DFT results

As measured, unstrained NiPS3 (monoclinic layered honeycomb, C2/m) has an ordered moment of 1.05 μB (for Ni, quoted from earlier experiment). When NiPS3 (space group No. 12) (-0.5% uniaxial strain parallel to [100]) is calculated with PBE+D3(BJ), the maximum site-projected spin moment is 1.076 μB, the strain energy per atom is 0.226 meV per atom and the uniaxial normal stress (compression negative) is -0.700 GPa.

We ran MACE-MPA-0 (machine-learned potential) on Hf4ZrC2N3 (space group No. 44) (under biaxial strain of +1% in the (001) plane) and found that its strain energy per atom is 4.292 meV per atom and its mean in-plane stress σ∥ (positive = tensile) is 5.608 GPa.